Computed values

Within LDA, NiSi3P4 (#121) (+4.5% uniaxial strain along [110]) is found to have a theoretical band gap of 0.00 eV.
Within PBEsol, a nanosheet of GaIn4AlTe3Se3 is found to have a theoretical band gap of 1.69 eV.
Within LDA, MnP-type FeAs (#62) (+1.2% biaxial strain in the (010) plane) is found to have a theoretical band gap of 0.00 eV. In the lab, unstrained FeAs (Pnma) shows a band gap of 0 eV (metallic, no gap).
Hf8O13 (#148) was studied in PBE0@PBE, where its theoretical band gap equals 2.06 eV.
Within revTPSS, Nb2GeS (#44) is found to have a theoretical band gap of 0.00 eV.
NiCo2RuSi8 (#8) (+6.75% shear strain between [001] and [010]) was studied in r2SCAN, where its theoretical band gap equals 0.00 eV.
In2Te5 (I4/m) (+2.25% uniaxial strain along [001], other dimensions held) was studied in GLLB-SC, where its theoretical band gap equals 1.35 eV.
trigonal Se was studied in PBEsol+SOC, where its theoretical band gap equals 0.88 eV. In the lab, it shows a band gap of 1.74 eV (hexagonal, 300 K, direct).